First-principles data

crystal & space group & case & method & remark & result & measured \\
\hline
orthorhombic W$_2$Se$_3$Te & Imm2, No. 44 & (010) in-plane biaxial strain of -2.4% & PBE+D3(BJ) & - & lattice constant a 3.253 Å; lattice constant b 26.59 Å; lattice constant c 5.622 Å; density 10.00 g/cm³; mean distance to the nearest neighbour 2.555 Å; shortest distance from Se to its first shell of neighbours 2.522 Å & - \\
FeSi-type manganese monosilicide & - & - & LDA & - & density of states within about 0.2 eV of the Fermi level 0.866 states/eV per atom; spin polarisation near the Fermi level -21.00 %; largest spin moment on one atom 0.801 μB & ordered moment = 0.4 μB (cubic B20, for Mn, 0 K) \\
rhombohedral bismuth antimonide & R3m, No. 160 & (11$\bar{2}$0) in-plane biaxial strain of +4.5% & PBE+D3(BJ) & - & lowest optical phonon at the zone centre (negative if imaginary) 87.37 cm⁻¹ & - \\
hexagonal CoNi$_2$Cu & P$\bar{6}$m2, No. 187 & - & PBE & - & volume 11 Å³/atom & - \\
B2 ZrRu & Pm$\bar{3}$m, No. 221 & - & revPBE & - & volume 18 Å³/atom & volume = 17.21 Å³/atom (diffraction) \\
orthorhombic Zr$_2$Ti$_2$CrN$_5$ & Immm, No. 71 & - & PBEsol & - & computed band gap 0.0 eV & - \\
tetragonal Sr$_2$PbNbO$_6$ & P4/mmm, No. 123 & - & WC & doubtful: it includes the strain energy of another functional's geometry & energy of formation -2.3 eV/atom & - \\
trigonal PtNi$_7$Si$_4$ & P$\bar{3}$m1, No. 164 & P = 5 GPa & MS2 & - & density of states within about 0.4 eV of the Fermi level 0.456 states/eV per atom & - \\
GaAl2PAs2 & P3m1 & -1% biaxial strain in the (0001) plane & PBEsol & without LO-TO splitting & top optical phonon 420 cm-1 & - \\
half-Heusler LiMgBi & - & - & vdW-DF-cx & - & computed smallest direct gap 0.543 eV & band gap = 0.4 eV (antifluorite type) \\
WMoSe$_3$Te & - & two-dimensional crystal, -0.75% in-plane uniaxial strain perpendicular to the shortest lattice vector & PBE & - & mean electron mass 0.50 m_e & - \\
orthorhombic ZrTaMo$_2$Si$_4$ & Pmm2, No. 25 & - & PET-OMat-S (machine-learned potential) & - & energy of formation -0.2 eV/atom & - \\
tetragonal Mg$_2$SSe & P$\bar{4}$m2, No. 115 & - & r²SCAN & - & computed band gap 3.5 eV & - \\
orthorhombic HgBe$_3$S$_2$Se$_2$ & Pmm2, No. 25 & (010) in-plane biaxial strain of -2% & PET-OMAD-S (machine-learned potential) & - & volume 17 Å³/atom & - \\
rhombohedral CdZnO$_2$ & R3m, No. 160 & (0001) in-plane biaxial strain of +0.5% & PBEsol+U & doubtful: the gap is so narrow that the bands may be crossed or inverted & computed smallest direct gap 0.092 eV & - \\
hexagonal tungsten trioxide & P6/mmm, No. 191 & P = 3 GPa & r²SCAN & - & mean electron mass 0.28 m_e & WO3 (P21/c) at ambient pressure: electron mass = 0.9 m_e (298 K, approximate value) \\